Computed values

## GaAs (space group P42/mnm), +3.6% biaxial strain in the (001) plane
DFT-HSE06 results
lowest optical phonon at the zone centre (negative if imaginary): 41.87 cm⁻¹

## Au2SnSb (gold tin antimonide) (space group R3m, rhombohedral)
vdW-DF-cx results
density of states within about 0.2 eV of the Fermi level: 0.445 states/eV per atom
mean Fermi velocity: 9.641 10⁵ m/s

## Ba3La4O9 (space group R32)
DFT-r2SCAN results
remark: without LO-TO splitting
highest zone-center phonon: 593 cm⁻¹

## Zr2SSe2Te (space group Pm, monoclinic), +1.6% uniaxial strain along [001]
HSE06+D3(BJ) results
energy relative to the unstrained cell: 2.058 meV/atom
uniaxial stress, positive in tension: 1.700 GPa

## Nb2V4N3 (space group C2)
PET-OMat-S (machine-learned potential) results
formation energy: -0.91 eV per atom

## In2AlN2As (space group P3m1)
PET-OMat-S (machine-learned potential) results
lowest optical phonon at the zone centre (negative if imaginary): 25.01 cm⁻¹

## Zr4GeC2P (space group P-6m2, hexagonal)
DFT-PBEsol results
density of states within about 0.2 eV of the Fermi level: 0.346 states/eV per atom
shear modulus (Hill average): 106.3 GPa
Young's modulus (Hill average): 262.9 GPa
elastic constant C11: 285.8 GPa
elastic constant C12: 90.56 GPa
elastic constant C13: 112.2 GPa

## InGaMo2O8 (indium gallium molybdenum oxide) (space group P-3m1, trigonal)
DFT-r2SCAN results
volume: 16.7 Å³ per atom

## Na2TlBiI4Br2 (space group P1)
DFT-PBEsol results
volume: 38.2 Å³ per atom

## ScInW2O8 (scandium indium tungsten oxide) (space group P-3m1, trigonal)
PET-MAD-S 1.6 (machine-learned potential) results
shear modulus (Hill average): 18.68 GPa
Young's modulus (Hill average): 47.82 GPa
elastic constant C11: 87.74 GPa
elastic constant C12: 40.93 GPa
elastic constant C13: 18.22 GPa
elastic constant C33: 37.22 GPa

## Mn-Pd-Pb compound MnPd2Pb (space group Fm-3m, cubic)
DFT-r2SCAN results
density of states within about 0.2 eV of the Fermi level: 0.436 states/eV per atom
mean Fermi velocity: 7.308 10⁵ m/s
spin polarisation near the Fermi level: 1.85 %
largest spin moment on one atom: 4.378 μB

## Cs2PbCl2At2 (space group I4/mmm, tetragonal)
DFT (LDA) results
remark: without LO-TO splitting
highest zone-center phonon: 142 cm⁻¹

## SbNS2F6 (space group C2/m), at 1 GPa
HSE06+D3(BJ) results
calculated smallest direct gap: 3.459 eV

## Mo-Cr compound MoCr7 (space group I4/mmm, tetragonal), +2% biaxial strain in the (001) plane
SCAN+rVV10 results
density of states within about 0.2 eV of the Fermi level: 0.626 states/eV per atom
energy relative to the unstrained cell: 16.83 meV/atom
mean in-plane stress, positive in tension: 11.21 GPa

## BiRhF6 (space group R-3)
DFT-PBEsol results
elastic constant C13: 21.97 GPa
elastic constant C33: 58.52 GPa
elastic constant C44: 33.50 GPa
longitudinal speed of sound in a polycrystal: 2.728 km/s
transverse speed of sound in a polycrystal: 1.685 km/s
elastic Debye temperature: 225.4 K

## Ta3MoV2C6 (tantalum molybdenum vanadium carbide) (space group P4mm, tetragonal)
DFT-PBEsol results
lowest optical phonon at the zone centre (negative if imaginary): 88.27 cm⁻¹

## Ru-Rh-Al compound Ru4RhAl5 (space group P4/m, tetragonal)
DFT (LDA) results
remark: doubtful: it includes the strain energy of another functional's geometry
formation energy: -0.74 eV per atom

## BaPdLi2 (space group R-3m)
DFT-PBEsol results
formation energy: -0.18 eV per atom

## Pb2SeTe (space group Pmmn)
DFT-PBEsol results
volume: 30.9 Å³ per atom

## TaNb3As4 (space group C2)
DFT-HSE06 results
remark: doubtful: it includes the strain energy of another functional's geometry
energy of mixing from NbAs and TaAs in the I41md structure: -1.720 meV/atom

## Mn-Ni compound MnNi4 (space group I4/m, tetragonal)
DFT (LDA) results
density of states within about 0.4 eV of the Fermi level: 1.604 states/eV per atom
spin polarisation near the Fermi level: -4.67 %
largest spin moment on one atom: 2.800 μB
measured: Ni0.8Mn0.2 (alloy): ordered moment 0.98 μB (for Mn, 96 K, in 20 kOe field, neutron diffuse scattering)

## PdNi2Tl (space group P4/mmm)
r2SCAN+rVV10 results
magnetic moment: 0.22 μB per atom

## NaBiS2 (sodium bismuth sulfide) (space group R3m, rhombohedral)
PET-OMAD-S (machine-learned potential) results
formation energy: -0.75 eV per atom

## B2 RhAl (space group Pm-3m)
MACE-MPA-0 (machine-learned potential) results
remark: without LO-TO splitting
highest zone-center phonon: 262 cm⁻¹

## Au-Cu compound AuCu4 (space group I4/mmm, tetragonal)
DFT-PBEsol results
lowest optical phonon at the zone centre (negative if imaginary): 107.6 cm⁻¹

## AgHg2InSe4 (silver mercury indium selenide) (space group Cm, monoclinic)
HISS+SOC results
hole mass (harmonic mean over directions): 0.180 m_e

## Ir-Ni compound Ir5Ni (space group P4/mmm, tetragonal)
DFT-PBEsol results
density of states within about 0.2 eV of the Fermi level: 1.046 states/eV per atom

## Cs3RbAu2P2 (cesium rubidium gold phosphide) (space group Pm, monoclinic)
DFT-HSE06 results
transverse speed of sound in a polycrystal: 0.972 km/s
elastic Debye temperature: 99.80 K

## Pb3CdSTe3 (space group R3m, rhombohedral)
DFT-HSE06 results
volume: 30.7 Å³ per atom

## Zr2Nb2CN3 (space group Cmmm, orthorhombic)
HSEsol results
calculated band gap: 0.00 eV

## W-Sn compound WSn (space group P6/mmm, hexagonal)
PET-OMat-S (machine-learned potential) results
formation energy: 0.41 eV per atom

## 3R-WS2
vdW-DF-cx results
remark: without LO-TO splitting
highest zone-center phonon: 431 cm⁻¹
measured: WS2 (P63/mmc): highest zone-centre phonon 438 cm⁻¹ (at 300 K, by infrared reflectance, on a pressed pellet)